NiTaSi (F-43m) / PET-OMat-S (machine-learned potential) / volume 15.1 Å³ per atom
ScMn2SbO6 (R3) / PBE (remark: not the ground state) / volume 11.9 Å³ per atom
LaSiGeTaO8 (I-4m2), -0.75% biaxial strain in the (100) plane / PBE / volume 12.5 Å³ per atom
rock-salt NaBr (Fm-3m) / CHGNet 0.3.0 (machine-learned potential) / volume 27.7 Å³ per atom [experimental value: volume 26.65 Å³/atom (305 K, diffraction)]
GeSi4C4Sn (P3m1), at 4 GPa / GFN1-xTB (tight binding) / volume 13.2 Å³ per atom
B2 MgSc (Pm-3m), +0.8% uniaxial strain along [110] / PET-MAD-S 1.6 (machine-learned potential) / volume 23.5 Å³ per atom
BN (Fmm2), -2% uniaxial strain along [010] / rev-vdW-DF2 / volume 8.8 Å³ per atom [experimental value: unstrained BN (F-43m): volume 5.91 Å³/atom (diffraction)]
Ba2TiRuO6 (Fm-3m) / MACE-MPA-0 (machine-learned potential) / volume 13.2 Å³ per atom
PbCuO2 (P4/nmm) / rev-vdW-DF2 / volume 15.9 Å³ per atom
ZnCdSSe (Pmm2), at 0.5 GPa / PBEsol / volume 23.3 Å³ per atom
Sb (P6_3/mmc) / SCAN / volume 26.4 Å³ per atom [experimental value: volume 25.11 Å³/atom (diffraction)]
MoAlN2 (P-3m1) / PBEsol / volume 9.1 Å³ per atom
Ca3NAs (Pnma) / PET-MAD-S 1.6 (machine-learned potential) / volume 21.3 Å³ per atom [experimental value: volume 21.54 Å³/atom (diffraction)]
SiGe3O8 (C2) / CHGNet 0.3.0 (machine-learned potential) / volume 15.1 Å³ per atom
Fe3Mn3HfSiGe5 (P2), +1.6% biaxial strain in the (100) plane / MACE-MPA-0 (machine-learned potential) / volume 14.1 Å³ per atom
rock-salt LiBr (Fm-3m), at 3 GPa / PW91 / volume 19.0 Å³ per atom [experimental value: LiBr (Fm-3m) at ambient pressure: volume 20.81 Å³/atom (diffraction)]
cubic ZrBaO3, +1.5% biaxial strain in the (001) plane / rigid-ion Morse (force field) / volume 15.1 Å³ per atom [experimental value: unstrained ZrBaO3 (Pm-3m): volume 14.73 Å³/atom (diffraction)]
CdGeO2 (Pnma) / LDA / volume 14.3 Å³ per atom
InY2N3 (Immm) / SevenNet-0+D3(BJ) (machine-learned potential) / volume 14.0 Å³ per atom
K2MnF4 (I4/mmm) / SevenNet-l3i5+D3(BJ) (machine-learned potential) / volume 16.9 Å³ per atom
PtSiCSn (P3m1) / rev-vdW-DF2 / volume 16.4 Å³ per atom
Al2HgTe4 (I-4), at 1 GPa / MACE-MPA-0 (machine-learned potential) / volume 33.0 Å³ per atom
Na2HPO4 (P21), -0.5% uniaxial strain along [010] / PET-OMat-S (machine-learned potential) / volume 11.9 Å³ per atom
RuZrC (P-62m) / PBE / volume 12.7 Å³ per atom